[PBE+U] K2MnNiF8 (P21/c): largest spin moment on one atom = 3.080 μB
[DFT (PBE)] orthorhombic Zn5CdO6 (#25), (001)-plane biaxial strain: +0.8%: volume = 13.1 Å³/atom
[DFT (r2SCAN)] rhombohedral Pd2Ni2Co (#160): computed band gap = 0.00 eV
[SevenNet-0 (machine-learned potential)] rhombohedral Ga5InN6 (#146): volume = 12.4 Å³/atom
[DFT (PBEsol)] cubic Cd2Hf (#227): density of states within about 0.2 eV of the Fermi level = 1.242 states/eV per atom
[DFT (PBEsol)] hexagonal copper(II) selenide, (0001)-plane biaxial strain: +2%: lattice constant a = 4.039 Å, lattice constant c = 17.05 Å, density = 5.896 g/cm³, mean distance to the nearest neighbour = 2.385 Å, shortest distance from Cu to its first shell of neighbours = 2.332 Å, longest distance from Cu to its first shell of neighbours = 2.440 Å; vs experiment: unstrained CuSe (covellite type (B18), P63/mmc): a = 3.94, c = 17.25 Å; unstrained CuSe (klockmannite, P63/mmc): density = 6.122 g/cm³ (298 K, X-ray density)
[DFT (PBEsol)] tetragonal Zn2SrGe2 (#139), under uniaxial strain of +1% in the [100] direction: volume = 19.9 Å³/atom
[DFT (PBEsol)] HfZr2TiSe8 (P-42m) (remark: doubtful: the gap is so narrow that the bands may be inverted): mean electron effective mass = 1.32 m_e
[rev-vdW-DF2] Mo4Se3Te5 (Pm), -2% biaxial strain in the (001) plane: volume = 22.8 Å³/atom
[PET-OMAD-S+D3(BJ) (machine-learned potential)] monoclinic AlGa5P6 (#8), (001)-plane biaxial strain: -1%: energy relative to the unstrained cell = 2.287 meV/atom, mean in-plane stress, positive in tension = -1.895 GPa
[rigid-ion Morse (force field)] monoclinic titanium orthosilicate (#5): volume = 18.2 Å³/atom
[DFT (PBEsol)] ordered SnS1.5Se0.5, freestanding sheet (remark: doubtful): electron affinity = 5.02 eV
[DFT (PBEsol)] rhombohedral CuCo (#166): mean Fermi velocity = 3.420 10⁵ m/s, largest spin moment on one atom = 1.579 μB
[HSE06@PBE] trigonal GaInSSe (#164), +3.6% (0001) biaxial strain, out-of-plane dimension fixed: computed band gap = 0.81 eV
[DFT (PBEsol)] face-centered cubic iridium: density of states within about 0.2 eV of the Fermi level = 0.898 states/eV per atom, mean Fermi velocity = 8.019 10⁵ m/s, shear modulus (Hill average) = 242.8 GPa, Young's modulus (Hill average) = 603.6 GPa, elastic constant C11 = 645.3 GPa, elastic constant C12 = 264.0 GPa; vs experiment: shear modulus = 210 GPa (fcc, 293 K), Young's modulus = 524 GPa (bulk value), C11 = 600 GPa (fcc, 298 K, adiabatic), C12 = 242 GPa (single crystal, 300 K)
[MS2] tetragonal Ti2PtRh (#123): density of states within about 0.2 eV of the Fermi level = 1.093 states/eV per atom, mean Fermi velocity = 3.613 10⁵ m/s
[rev-vdW-DF2] TiHfC2 (R3m): mean electron effective mass = 0.53 m_e
[hybrid DFT (HSE06)] orthorhombic RuMoSr2Ba2O8 (#38), (001)-plane biaxial strain: +2%: computed band gap = 0.89 eV
[GFN1-xTB (tight binding)] fcc silver: longitudinal speed of sound in a polycrystal = 3.884 km/s, transverse speed of sound in a polycrystal = 1.554 km/s, elastic Debye temperature = 196.7 K; vs experiment: longitudinal speed of sound = 3650 m/s, or 3.65 km/s (298 K), transverse speed of sound = 1.61 km/s (polycrystal, 295 K), Debye temperature = 216 K (290 K, from elastic constants)
[DFT (PBEsol)] orthorhombic VTi2C3 (#71): lattice constant a = 2.990 Å, lattice constant b = 4.232 Å, lattice constant c = 8.987 Å, density = 5.337 g/cm³, mean distance to the nearest neighbour = 2.104 Å, shortest distance from Ti to its first shell of neighbours = 2.116 Å
[DFT (LDA)] trigonal ReVS3Se (#156): net magnetic moment = 0.00 μB/atom
[SevenNet-l3i5 (machine-learned potential)] monoclinic SnHfO4 (#6) (remark: doubtful: it relaxed to a cell whose proportions differ from the given one's by over 8%): volume = 12.0 Å³/atom
[PET-MAD-S 1.6 (machine-learned potential)] rhombohedral SnMgCS (#160): formation energy = 0.26 eV/atom
[DFT (PBE)] TiSTe, freestanding sheet, same cell size and shape as HfSTe: work function = 5.32 eV
[DFT (PBE)] orthorhombic In7Au4Sb (#38), at 4 GPa: density of states within about 0.4 eV of the Fermi level = 0.311 states/eV per atom
[RPBE] hexagonal diamond (carbon), (0001)-plane biaxial strain: +1.6%: volume = 6.0 Å³/atom; vs experiment: unstrained C (P63/mmc): volume = 5.66 Å³/atom (diffraction)
[PBE+D3(BJ)] B4N3As (Imm2): volume = 10.8 Å³/atom
[HSE06@PBE] cubic ordered AlSb0.75P0.25 (#215), (001)-plane biaxial strain: -2%: computed band gap = 1.36 eV
[DFT (r2SCAN)] niobium ditelluride, freestanding sheet, same cell size and shape as MoTe2: density of states within about 0.2 eV of the Fermi level = 1.159 states/eV per atom
[WC] orthorhombic PbAu2PSb (#38) (remark: doubtful: it includes the strain energy of another functional's geometry): formation energy = 0.22 eV/atom
[DFT (r2SCAN)] orthorhombic MnZrSi (#62), FM state: density of states within about 0.4 eV of the Fermi level = 0.521 states/eV per atom, spin polarisation near the Fermi level = -34.87 %, largest spin moment on one atom = 3.101 μB
[GFN1-xTB (tight binding)] Co3NiSi8 (Cmmm), -3% biaxial strain in the (001) plane: volume = 13.5 Å³/atom